{"formula": "B3 MgO", "xc": "r²SCAN", "remark": "without LO-TO splitting", "maximum zone-center phonon frequency (no LO-TO splitting) [cm⁻¹]": 512, "expt.": "MgO (rocksalt, Fm-3m): highest zone-centre phonon = 401 cm⁻¹ (powder, IR absorption)"}
{"formula": "Bi12TiO20", "sg": "I23", "xc": "r²SCANh", "remark": "without LO-TO splitting", "maximum zone-center phonon frequency (no LO-TO splitting) [cm⁻¹]": 733}
{"formula": "Bi2CdO4", "sg": "I41/amd", "xc": "HSE06", "remark": "without LO-TO splitting", "maximum zone-center phonon frequency (no LO-TO splitting) [cm⁻¹]": 672}
{"formula": "Ba4Zr3O10", "sg": "I4/mmm", "xc": "r²SCAN", "remark": "without LO-TO splitting", "maximum zone-center phonon frequency (no LO-TO splitting) [cm⁻¹]": 697}
{"formula": "Ca4MnSe5", "sg": "I-4", "xc": "r²SCAN+rVV10", "remark": "without LO-TO splitting", "maximum zone-center phonon frequency (no LO-TO splitting) [cm⁻¹]": 223}
{"formula": "Na2WO4", "sg": "Fd-3m", "xc": "r²SCANh", "remark": "without LO-TO splitting", "maximum zone-center phonon frequency (no LO-TO splitting) [cm⁻¹]": 959, "expt.": "highest zone-centre phonon = 930 cm⁻¹ (cubic spinel, ceramic, Raman spectroscopy)"}
{"formula": "CsCuO", "sg": "Cmcm", "xc": "r²SCAN", "remark": "without LO-TO splitting", "maximum zone-center phonon frequency (no LO-TO splitting) [cm⁻¹]": 622}
{"formula": "Sr2CoGe2O7", "sg": "P-421m", "xc": "r²SCAN+U", "remark": "without LO-TO splitting", "maximum zone-center phonon frequency (no LO-TO splitting) [cm⁻¹]": 852}
{"formula": "W2As2O9", "sg": "Cmce", "xc": "r²SCANh", "remark": "without LO-TO splitting", "maximum zone-center phonon frequency (no LO-TO splitting) [cm⁻¹]": 1013}
{"formula": "paraelectric LiNbO3", "sg": "R-3c", "xc": "B3LYP", "remark": "without LO-TO splitting", "maximum zone-center phonon frequency (no LO-TO splitting) [cm⁻¹]": 881, "expt.": "LiNbO3 (R-3): highest zone-centre phonon = 738 cm⁻¹ (powder, Raman scattering)"}
{"formula": "brownmillerite Sr2In2O5", "xc": "r²SCAN", "remark": "without LO-TO splitting", "maximum zone-center phonon frequency (no LO-TO splitting) [cm⁻¹]": 687}
{"formula": "Ca4Ta2O9", "sg": "P-3c1", "xc": "r²SCAN", "remark": "without LO-TO splitting", "maximum zone-center phonon frequency (no LO-TO splitting) [cm⁻¹]": 774}
{"formula": "SrTa6O16", "sg": "Amm2", "xc": "r²SCANh", "remark": "without LO-TO splitting", "maximum zone-center phonon frequency (no LO-TO splitting) [cm⁻¹]": 913}
{"formula": "NaYP4O12", "sg": "C2/c", "xc": "r²SCAN+rVV10", "remark": "without LO-TO splitting", "maximum zone-center phonon frequency (no LO-TO splitting) [cm⁻¹]": 1356}
{"formula": "TaNb2O6", "sg": "P21/c", "xc": "HSE06", "remark": "without LO-TO splitting", "maximum zone-center phonon frequency (no LO-TO splitting) [cm⁻¹]": 832}
{"formula": "beta-Lu2Si2O7", "xc": "HSE06", "remark": "without LO-TO splitting", "maximum zone-center phonon frequency (no LO-TO splitting) [cm⁻¹]": 1107}
{"formula": "FeTiO3", "sg": "Cc", "xc": "r²SCAN+U", "remark": "without LO-TO splitting", "maximum zone-center phonon frequency (no LO-TO splitting) [cm⁻¹]": 757, "expt.": "FeTiO3 (ilmenite, R-3): highest zone-centre phonon = 681.7 cm⁻¹ (300 K, Raman spectroscopy)"}
{"formula": "Al2SeS2", "sg": "I41md", "xc": "r²SCAN+rVV10", "remark": "without LO-TO splitting", "maximum zone-center phonon frequency (no LO-TO splitting) [cm⁻¹]": 509}
{"formula": "wolframite-type ScTaO4", "sg": "P2/c", "xc": "HSE06", "remark": "without LO-TO splitting", "maximum zone-center phonon frequency (no LO-TO splitting) [cm⁻¹]": 840}
{"formula": "Mg3MnSe4", "sg": "P-43m", "xc": "r²SCAN+rVV10", "remark": "without LO-TO splitting", "maximum zone-center phonon frequency (no LO-TO splitting) [cm⁻¹]": 307}
{"formula": "MgTeO4", "sg": "P21/c", "xc": "HSE06", "remark": "without LO-TO splitting", "maximum zone-center phonon frequency (no LO-TO splitting) [cm⁻¹]": 814}
{"formula": "ScGaO3", "sg": "C2/m", "xc": "HSE06", "remark": "without LO-TO splitting", "maximum zone-center phonon frequency (no LO-TO splitting) [cm⁻¹]": 749}
{"formula": "LiSrN", "sg": "P42/mmc", "xc": "B3LYP", "remark": "without LO-TO splitting", "maximum zone-center phonon frequency (no LO-TO splitting) [cm⁻¹]": 583}
{"formula": "RbNb2PS10", "sg": "Pc", "xc": "HSEsol", "remark": "without LO-TO splitting", "maximum zone-center phonon frequency (no LO-TO splitting) [cm⁻¹]": 649}